How well do first-principles methods describe W10O29 (P2/m)?

Formation energy
- calculated, RPBE: -2.029 eV/atom
- calculated, r2SCAN: -2.309 eV/atom
- calculated, PBE0: -2.112 eV/atom
- calculated, LDA: -2.475 eV/atom
- calculated, vdW-DF-cx: -2.206 eV/atom
- calculated, HSE06+D3: -2.024 eV/atom
- calculated, HSE06, corrected for spin-orbit coupling: -2.098 eV/atom
- calculated, HSE06: -2.111 eV/atom
- calculated, BEEF-vdW: -2.143 eV/atom
- calculated, r2SCAN+U: -2.184 eV/atom
- calculated, PBEsol: -2.215 eV/atom
- calculated, r2SCAN+D4: -2.329 eV/atom
- calculated, LAK: -2.395 eV/atom
- calculated, PET-OMATPES (a learned potential that was trained on r2SCAN), at its own relaxed structure and not DFT's: -2.248 eV/atom
- lab: -16200 kJ/mol for W20O58, or -2.15 eV/atom (formation enthalpy, monoclinic)

Density
- calculated, r2SCAN+U+rVV10: 7.13 g/cm³
- calculated, r2SCAN+U: 7.08 g/cm³
- calculated, r2SCAN: 7.1 g/cm³
- lab: 7.16 g/cm³ (monoclinic, X-ray density)

Volume
- calculated, HSE06: 13.69 Å³/atom
- calculated, PBEsol: 13.8 Å³/atom
- calculated, LDA: 13.52 Å³/atom
- calculated, HSE06+D3: 13.52 Å³/atom
- calculated, vdW-DF3-opt2: 13.94 Å³/atom
- calculated, PBE0: 13.69 Å³/atom
- calculated, r2SCAN+rVV10: 13.73 Å³/atom
- calculated, PBE: 14.15 Å³/atom
- calculated, vdW-DF-cx: 13.89 Å³/atom
- calculated, PET-OMat-S (machine-learned potential): 14.43 Å³/atom
- calculated, r2SCAN: 13.82 Å³/atom
- calculated, optB86b-vdW: 13.96 Å³/atom
- calculated, BLYP: 14.5 Å³/atom
- calculated, MS2: 13.81 Å³/atom
- lab: 13.67 Å³/atom (diffraction)